With PBEsol, we obtain for SeMoO6 (P4/mmm) (at 7.5 GPa) a unit-cell edge length a of 3.684 angstrom, a unit-cell parameter c of 7.268 angstrom, a volumetric mass density of 4.561 g/cm^3 and an average nearest-neighbor distance of 1.814 angstrom.
Calculations on CrPI (P-6m2, #187) with rev-vdW-DF2 yield an electronic density of states near the Fermi level (within about 0.2 eV) of 0.626 states/eV per atom, a spin polarization around the Fermi energy of 58.29 % and a maximum local spin moment of 3.573 Bohr magnetons.
Calculations on TiNiSi2 (titanium nickel silicide) (P4/mmm, #123) with PBE yield an elastic modulus C13 of 107.5 GPa, an elastic modulus C33 of 259.8 GPa, an elastic modulus C44 of 42.25 GPa and a Voigt-Reuss-Hill Poisson ratio ν_VRH of 0.370.
Calculations on the Mn-Co-Ni compound MnCoNi6 (R-3m, #166) (at p = 8 GPa) with PBEsol yield a mean atomic volume of 10.3 A^3/atom.
With PET-OMat-S (machine-learned potential), we obtain for La2GaAlO6 (lanthanum gallium aluminum oxide) (P4/mmm, #123) an arithmetic mean of the Voigt and Reuss shear moduli of 109.8 GPa, an E_Hill of 274.5 GPa, an elastic modulus C11 of 312.1 GPa, an elastic modulus C12 of 119.3 GPa, an elastic modulus C13 of 118.7 GPa and an elastic modulus C33 of 309.5 GPa.
Calculations on Cs2NaCrF6 (cesium sodium chromium fluoride) (Fm-3m, #225) with LAK yield a net magnetization of 0.30 Bohr magnetons per atom.
With r2SCAN, we obtain for Li2GeO3 (Cmc2_1, #36) a theoretical VBM–CBM gap of 4.48 eV. In the lab, it shows an optical gap of 6.0 eV.
With r2SCAN, we obtain for the Sc-Mn-Co compound ScMnCo (Imma, #74) ([010]–[001] shear strain: +1.12%) (remark: not the ground state) a net magnetization of 0.82 Bohr magnetons per atom.
With LDA, we obtain for Mn2AlB2 MAB phase (Cmmm) a net magnetization of 0.00 Bohr magnetons per atom.
With PBEsol, we obtain for γ-Ca2SiO4 a theoretical direct band gap of 4.405 eV.
Calculations on Sc3In2N5 (I4/mmm) (-1% biaxial strain in the (001) plane) with PBE0 yield a theoretical direct band gap of 2.103 eV.
With MACE-MPA-0 (machine-learned potential), we obtain for Sn2BiNbO6 (tin bismuth niobium oxide) (P4/mmm, #123) (remark: without LO-TO splitting) a maximum zone-center phonon frequency (no LO-TO splitting) of 725 cm^-1.